copper indium disulfide (CuInS2) (P3m1, #156) was studied in SOGGA, where its heat of formation equals -0.42 eV per atom. As measured, CuInS2 (I-42d) has a formation enthalpy of -221.7 kJ/mol, or -0.5744 eV/atom.
Within DFT-r2SCAN, Al2Se5 (I4/m, #87) (remark: without LO-TO splitting) is found to have a top zone-centre optical mode of 416 cm^-1.
Au2B (P6_3/mmc, #194) was studied in DFT-PBEsol, where its heat of formation equals 0.45 eV per atom.
Within MS-B86bl, Ti2WC2Si (P-6m2) is found to have an average volume per atom of 11.9 Å^3/atom.
Within DFT (LDA), Bi2HfMgO6 (R3, #146) (remark: doubtful: it includes the strain energy of another functional's geometry) is found to have a heat of formation of -2.56 eV per atom.
Sn3Si2 (Imm2) (+0.5% uniaxial strain along [010]) was studied in DFT-r2SCAN, where its mean density of states in a window of roughly ±0.2 eV centred on E_F equals 0.037 states/eV per atom, its strain energy per atom equals 0.213 meV per atom and its uniaxial normal stress (compression negative) equals 0.481 GPa.
Within rMS-RPBEl, GaOSc3 (Pm-3m, #221) is found to have a mean density of states in a window of roughly ±0.4 eV centred on E_F of 0.684 states/eV per atom.
Within DFT-PBEsol, CdCl3FK2 (Immm, #71) is found to have a m_h* (harmonic average over directions) of 0.921 m₀, a G_VRH of 10.60 GPa, a polycrystalline Young's modulus (Hill) of 28.26 GPa, a maximum zone-centre phonon frequency ω_max of the modelled cell of 398.5 cm^-1, a Poisson's ratio ν_H in the Hill approximation of 0.333 and a longitudinal wave speed c_L in a polycrystal of 3.801 km s⁻¹.
N6ScY5 (C2/m, #12) was studied in DFT-r2SCAN (remark: doubtful), where its conduction-band effective mass equals 0.21 m₀.
Within DFT-PBEsol, Ni2Si3Ta (P-4m2, #115) (remark: without LO-TO splitting) is found to have a top zone-centre optical mode of 370 cm^-1.
Within DFT (LDA), rhombohedral elemental bismuth (R-3m, #166) (+0.8% (11-20) biaxial strain) is found to have a mean density of states in a window of roughly ±0.2 eV centred on E_F of 0.098 states/eV per atom.
GeO8SiSr4 (F222, #22) was studied in DFT-HSE06, where its cell parameter a equals 6.502 Å, its b equals 10.36 Å, its lattice parameter c equals 12.98 Å, its crystallographic density D_x equals 4.402 g/cc, its average distance from each atom to its closest neighbor equals 1.924 Å and its mean separation ⟨d⟩ between strontium and its 6 closest neighbors equals 2.537 Å.
Within DFT (LDA), HgMgTe2 (Pmn2_1, #31) is found to have an incompressibility of 44 GPa.
Na6OPo2 (P-3m1, #164) was studied in rev-vdW-DF2, where its theoretical minimum direct band gap equals 0.836 eV.
BaSrRhNiO6 (F-43m) was studied in DFT-PBEsol (remark: doubtful), where its net magnetic moment μ equals 0.43 μB per atom.
Within MS2, ZrAuAl5 (P4/mmm) is found to have a mean density of states in a window of roughly ±0.2 eV centred on E_F of 0.430 states/eV per atom.